Crystal, Symmetry, System, Method, Remark, Result, experimental value
tetragonal NaCuC2, "P4/mmm, #123", -, SG4, -, E_form 0.47 eV atom⁻¹, -
monoclinic Ru3Ni2Al5, "P2/m, #10", -, AM05, -, average volume per atom 12.6 Å³ per atom, -
trigonal InSiTe3, "P-31m, #162", -, HSE06+D3, without LO-TO splitting, maximum zone-center phonon frequency (no LO-TO splitting) 500 cm⁻¹, -
orthorhombic Si7C, "Pmm2, #25", -2.4% axial strain in the [100] direction, r²SCAN, -, longest Si bond length in the first coordination shell 2.400 Å; strain averaged over the two transverse directions 0.420 %, -
cubic MnIrTe, "F-43m, #216", -, TM, -, E_form -0.05 eV atom⁻¹, -
monoclinic Ag2Ga2GeO6, "C2/m, #12", at a pressure of 9 GPa, HSE06, without LO-TO splitting, maximum zone-center phonon frequency (no LO-TO splitting) 681 cm⁻¹, -
monoclinic Sn2S3, "C2/m, #12", -, optPBE-vdW, -, average volume per atom 24.4 Å³ per atom, Sn2S3 (Pnma): volume 23.34 Å³/atom (diffraction)
tetragonal YAuZn2Ga, "I-4m2, #119", -, PBEsol+SOC, -, calculated bandgap 0.00 eV, -
Zr2Ti2PbP, I4mm, -, r²SCAN, without LO-TO splitting, maximum zone-center phonon frequency (no LO-TO splitting) 330 cm⁻¹, -
L12-ordered Au3Cu, -, ε_biax = +1% in the (110) plane, PBEsol, without LO-TO splitting, maximum zone-center phonon frequency (no LO-TO splitting) 169 cm⁻¹, -
tetragonal CrCoNi2, "P4/mmm, #123", -, r²SCAN, -, calculated density 8.687 g/cm^3; mean nearest-neighbour (NN) spacing 2.469 Å; cell parameter a 3.492 Å; length of lattice vector c 3.579 Å; average of the 12 shortest interatomic distances from the Ni site 2.490 Å, -
orthorhombic LiBiTi2O6, "Pmm2, #25", -, r²SCAN, -, average volume per atom 13.0 Å³ per atom, -